Simulation summary

compound & symmetry & case & method & remark & result & experiment \\
\hline
triclinic As$_{4}$Se$_{7}$ & P-1, triclinic & - & LDA & - & DOS within ~0.4 eV of E$_{F}$ 0.298 states/eV per atom & - \\
orthorhombic BaCa$_{2}$Ge$_{2}$Sr & Pmn2$_{1}$, orthorhombic & - & HSE & - & calculated minimum vertical band gap 0.795 eV & - \\
tetragonal Ag$_{2}$CdSiTe$_{4}$ & I-42m, tetragonal & - & LDA & doubtful: it includes the strain energy of another functional's geometry & heat of formation -0.1 eV atom⁻¹ & - \\
hexagonal CdNaP & P6$_{3}$/mmc, hexagonal & - & PET-OMAD-S (machine-learned potential) & - & bulk elastic modulus 32 GPa & - \\
monoclinic ClLaO$_{3}$Se & P2$_{1}$/m, monoclinic & - & GGA-PBEsol & doubtful: two programs disagree under PBEsol & conduction-band effective mass 2.51 m_e & - \\
trigonal ordered GaP$_{0.5}$Sb$_{0.5}$ & P3m1, trigonal & uniaxial strain ε = +0.5% along [1-100] & PET-OMat-S (machine-learned potential) & - & energy relative to the unstrained structure 0.173 meV per atom; uniaxial stress σ (positive in tension) 0.418 GPa & - \\
NaPS2 & R3m & - & r²SCAN & - & heat of formation -0.4 eV atom⁻¹ & - \\
trigonal CGa$_{2}$NSc$_{4}$ & P-3m1, trigonal & - & r²SCAN & - & calculated band-gap energy 0.0 eV & - \\
trigonal F$_{6}$KPtRb & P312, trigonal & - & HSE & - & calculated minimum vertical band gap 5.149 eV & - \\
orthorhombic ordered Ta$_{0.5}$Nb$_{0.5}$P & Pmm2, orthorhombic & biaxially strained by -1.5% in the (010) plane & PET-OMat-S (machine-learned potential) & - & min. optical phonon freq. at Γ (imag. as negative) 79.00 cm^-1 & - \\
trigonal Ba$_{2}$H$_{2}$S & P-3m1, trigonal & - & GGA-PBEsol & - & atomic volume 25 Å^3/atom & - \\
monoclinic Au$_{2}$GaO$_{6}$Sc & P2/m, monoclinic & - & GW (G0W0@HSE06) & - & calculated band-gap energy 3.3 eV & - \\
rhombohedral BaC$_{4}$Mg$_{3}$N$_{8}$ & R-3m, rhombohedral & - & r²SCAN & - & atomic volume 13 Å^3/atom & - \\
tetragonal NiRu$_{2}$W & P4/mmm, tetragonal & uniaxial strain ε = -2% along [001] & GGA-PBEsol & - & DOS within ~0.2 eV of E$_{F}$ 0.577 states/eV per atom; Fermi velocity averaged over the Fermi surface 4.646 10⁵ m/s; energy relative to the unstrained structure 4.047 meV per atom; uniaxial stress σ (positive in tension) -4.887 GPa & - \\
cubic AlCo$_{4}$Si$_{3}$ & Im-3m, cubic & - & GGA-PBEsol & - & net magnetic moment μ 0.3 μB per atom & - \\
orthorhombic HgTi & Pmma, orthorhombic & - & LAK & - & DOS within ~0.2 eV of E$_{F}$ 0.494 states/eV per atom; Fermi velocity averaged over the Fermi surface 4.122 10⁵ m/s; spin polarisation near the Fermi level 14.43 %; largest on-site spin moment 1.131 μ_B & - \\
rhombohedral Be$_{3}$Cd$_{5}$S$_{8}$ & R3m, rhombohedral & - & r²SCAN & - & atomic volume 21 Å^3/atom & - \\
orthorhombic O$_{4}$Sn$_{3}$Zn & Amm2, orthorhombic & - & r2SCAN+rVV10 & - & min. optical phonon freq. at Γ (imag. as negative) 77.02 cm^-1 & - \\
trigonal GaY$_{3}$Zn$_{2}$ & P-3m1, trigonal & - & GGA-PBEsol & - & resistivity ρ at 300 K 50 μΩ-cm & - \\
Sc3GaAl2N6 & P-3m1 & - & GGA-PBEsol & - & heat of formation -1.5 eV atom⁻¹ & - \\
Heusler Co$_{2}$MnSn & - & uniaxial strain ε = -3% along [110] & PBEsol+SOC & - & net magnetic moment μ 1.3 μB per atom & unstrained Co2MnSn (Fm-3m): saturation moment per atom = 1.225 μB (polycrystal, 4.2 K, magnetisation at 70 kOe) \\
Rb2TeO2F4 & I4/m & - & r²SCAN & doubtful & reciprocal of the direction-averaged inverse hole effective mass 6.338 m_e & - \\
cubic Be$_{5}$Cu & F-43m, cubic & - & r²SCAN & - & atomic volume 8 Å^3/atom & - \\
wurtzite InSb & P63mc & +0.75% uniaxial strain along [0001] & PET-OMat-S (machine-learned potential) & - & energy relative to the unstrained structure 0.447 meV per atom; uniaxial stress σ (positive in tension) 0.520 GPa & - \\
zircon-type lutetium orthovanadate & I4$_{1}$/amd, tetragonal & - & GGA-PBEsol & - & lattice thermal conductivity at 300 K, averaged over x, y and z 6.473 W m⁻¹ K⁻¹; lattice thermal conductivity κ$_{⊥}$ (normal to c) at 300 K 6.085 W m⁻¹ K⁻¹; κ$_{L}$ along the c axis at 300 K 7.250 W m⁻¹ K⁻¹; directionally averaged lattice thermal conductivity at 300 K without isotope scattering 6.479 W m⁻¹ K⁻¹ & thermal conductivity = 7.5 W/(m K) (single crystal, along a, undoped, approximate literature average), thermal conductivity = 8 W/(m K) (single crystal, along c, undoped, approximate literature average) \\
orthorhombic Mo$_{4}$NbSi & Amm2, orthorhombic & uniaxial strain ε = -1% along [001] & r2SCAN+SOC & - & atomic volume 15 Å^3/atom & - \\
monoclinic AlNaS$_{2}$ & C2/c, monoclinic & - & v2-sregTM & - & conduction-band effective mass 0.30 m_e & - \\
Tl3Cd2Cl7 & I4/mmm & - & r²SCAN & - & calculated minimum vertical band gap 3.329 eV & - \\
brookite titanium dioxide & - & uniaxial strain ε = +0.8% along [001] & Buckingham (force field) & - & energy relative to the unstrained structure 0.423 meV per atom; uniaxial stress σ (positive in tension) 1.598 GPa & - \\
tetragonal AuLi$_{2}$NaO & P4/mmm, tetragonal & - & SOGGA11 & without LO-TO splitting & ω$_{max}$(Γ) 603 cm^-1 & - \\
tetragonal Al$_{2}$GaN$_{4}$Sc & P-42m, tetragonal & - & r²SCAN & - & reciprocal of the direction-averaged inverse hole effective mass 2.268 m_e & - \\
rhombohedral AgAsBa$_{2}$ & R-3m, rhombohedral & - & PET-OMAD-S (machine-learned potential) & - & heat of formation -0.6 eV atom⁻¹ & - \\